ZnCr2O4 (Fd-3m) / r2SCAN+U / lattice constant a 8.330 Å; vs experiment: a = 8.33 Å (H1_1 (spinel type), diffraction)
H-phase Ti$_{2}$AlN / HSE06 / isotropic shear modulus 136 GPa / isotropic Young's modulus 325 GPa / isotropic Poisson's ratio 0.193 / elastic constant C11 362 GPa / elastic constant C12 75.7 GPa / elastic constant C13 97.5 GPa; vs experiment: shear modulus = 124 GPa (MAX phase, hexagonal), Young's modulus = 285 GPa (polycrystal, resonant ultrasound spectroscopy), Poisson's ratio = 0.238 (ultrasonic pulse echo)
NbSe3 (P21/m) / PBEsol / volume 21.2 Å³ per atom; vs experiment: volume = 21.24 Å³/atom (diffraction)
Ti$_{2}$CS MAX phase / rev-vdW-DF2 / formation energy -1.38 eV per atom
Gd211 (Pnma, orthorhombic) / B3LYP (remark: in its own antiferromagnetic order) / magnetic moment 0.00 μB per atom
eulytite-type bismuth germanate / r2SCANh / calculated least direct gap 5.00 eV; vs experiment: band gap = 4.1 eV (eulytite, 298 K, approximate)
lithium metaborate (P2$_{1}$/c, monoclinic) / PBE0 / volume 9.5 Å³ per atom; vs experiment: volume = 9.26 Å³/atom (diffraction)
pyrope (Mg$_{3}$Al$_{2}$Si$_{3}$O$_{12}$) / HSE06 / formation energy -2.96 eV per atom; vs experiment: formation enthalpy = -6286.5 kJ/mol (pyrope, 298 K)
silver aluminum telluride (I$\bar{4}$2d, tetragonal), geometry from r2SCAN plus rVV10 nonlocal correlation / LC-ωPBE / calculated band gap 6.61 eV; vs experiment: band gap = 2.27 eV (chalcopyrite, direct)
Heusler Ni2HfAl (Fm-3m) / OFR2 / magnetic moment 0.00 μB per atom
K$_{2}$CuIn$_{3}$Se$_{6}$ (C2/c, monoclinic), geometry from r2SCAN plus rVV10 nonlocal correlation / TASK / calculated least direct gap 1.79 eV
Yb$_{2}$CdS$_{4}$ (Fd$\bar{3}$m, cubic) / vdW-DF3-opt2 / spin moment of Yb 0.45 μB